Formula  Space group  Case  Functional  Remark  Highest zone-center phonon frequency [cm-1]  expt.
Fe3CoMn3  Cm  -  PET-OMat-S (machine-learned potential)  without LO-TO splitting  255  -
In4NPAs2  R3m  -  PET-MAD-S 1.6 (machine-learned potential)  without LO-TO splitting  516  -
Fe2RuNi2  R-3m  -  MACE-MPA-0 (machine-learned potential)  without LO-TO splitting  255  -
ordered AlP0.8As0.2  I-4  -  GFN1-xTB (tight binding)  without LO-TO splitting  398  -
Ge5Si  Imm2  -0.5% biaxial strain in the (001) plane  PBEsol  without LO-TO splitting  392  -
CuAu-ordered In0.5Ga0.5Sb  P-4m2  +1.6% uniaxial strain along [100], other dimensions held  PET-OMat-S (machine-learned potential)  without LO-TO splitting  187  -
GaAlAsSb  R3m  +2% biaxial strain in the (0001) plane, other dimensions held  PET-MAD-S 1.6+D3(BJ) (machine-learned potential)  without LO-TO splitting  327  -
W2CrO9  P-3m1  -  PET-OMAD-S (machine-learned potential)  without LO-TO splitting  1009  -
CdI2-type nickel ditelluride  -  -1% uniaxial strain along [0001]  PBE+D3(BJ)  without LO-TO splitting  223  -
antiperovskite K3OCl  -  -  PBEsol+D3(BJ)  without LO-TO splitting  299  -
NaRuO2  R-3m  -4.5% uniaxial strain along [0001], other dimensions held  PET-OMat-S+D3(BJ) (machine-learned potential)  without LO-TO splitting  511  -
cubic perovskite cesium lead trifluoride  -  +2% biaxial strain in the (001) plane, other dimensions held  LDA  without LO-TO splitting  237  -
ordered Si0.5Ge0.3Sn0.2  R3m  -  GFN1-xTB (tight binding)  without LO-TO splitting  432  -
InGaAs2  P3m1  -0.75% biaxial strain in the (11-20) plane  PBEsol  without LO-TO splitting  247  -
ordered Ge0.375Si0.625  Amm2  -2.4% uniaxial strain along [010]  LDA  without LO-TO splitting  483  -
TaW3  P2/m  -  SevenNet-0 (machine-learned potential)  without LO-TO splitting  156  -
CdZnSiO4  Imma  -  MACE-MPA-0 (machine-learned potential)  without LO-TO splitting  772  -
PbSnO2Se  I4mm  -  SevenNet-l3i5 (machine-learned potential)  doubtful: it relaxed to a cell whose proportions differ from the given one's by over 8%; without LO-TO splitting  488  -
ordered InP0.25As0.75  R3m  -  PET-OMAD-S (machine-learned potential)  without LO-TO splitting  309  -
ordered Ge0.25Si0.75  P3m1  +0.8% uniaxial strain along [0001]  PBEsol  without LO-TO splitting  487  Ge0.25Si0.75 (diamond-type random alloy, Fd-3m): highest zone-centre phonon = 502 cm⁻¹ (film, 300 K, Raman scattering)
Sb2SeTe2  -  free-standing 2D crystal  PBEsol  without LO-TO splitting  186  -
CdO  P4/nmm  -  rev-vdW-DF2  without LO-TO splitting  445  CdO (rocksalt, Fm-3m): highest zone-centre phonon = 262 cm⁻¹ (infrared measurements)
InAlO3  R32  -  PBEsol  without LO-TO splitting  668  -
CdNbSb2  P3m1  -  MACE-MPA-0 (machine-learned potential)  without LO-TO splitting  167  -
GeBi2Te4  R-3m  -3% biaxial strain in the (0001) plane  r²SCAN+rVV10  without LO-TO splitting  164  unstrained GeBi2Te4 (R-3m): highest zone-centre phonon = 159.8 cm⁻¹ (single crystal, 4 K, Raman scattering)
PbHgSe2  -  sheet, -1.5% biaxial strain in its plane  r2SCAN  without LO-TO splitting  171  -
ordered SnS0.5Se0.5  Pmm2  -  PBEsol  without LO-TO splitting  107  -
Cd3SnTe4  R3m  on the lattice of SnGe3Te4  PBEsol  without LO-TO splitting  126  -
Ca2ZnO3  P-6m2  -  SevenNet-0 (machine-learned potential)  without LO-TO splitting  540  -
Al3PAs2  P3m1  -  GFN1-xTB (tight binding)  without LO-TO splitting  408  -
FeAl (iron monoaluminide)  Pm-3m  +2.4% biaxial strain in the (001) plane  CHGNet 0.3.0 (machine-learned potential)  without LO-TO splitting  242  -
GaBP2  P-4m2  -  PBEsol  without LO-TO splitting  675  -